DFT results

TaTi₂Al₆ (C222)
functional: r2SCAN
calculated band-gap energy: 0.00 eV

InAlAsBi (Pm)
functional: SevenNet-0 (machine-learned potential)
Hill shear modulus: 12.53 GPa
VRH Young's modulus: 34.16 GPa
Voigt-Reuss-Hill Poisson ratio ν_VRH: 0.364
longitudinal wave speed cL in a polycrystal: 3.205 km/s
speed of sound (shear waves, polycrystal): 1.483 km/s
Debye temperature (elastic): 158.3 K

InGaO₃ (R3̄)
functional: PET-OMAD-S (machine-learned potential)
cell volume per atom: 11.2 Å³/atom
measured: InGaO3 (P63/mmc): volume = 11.42 Å³/atom (diffraction)

Ga₃PAsSb (Imm2)
functional: PBE
formation energy: -0.26 eV atom⁻¹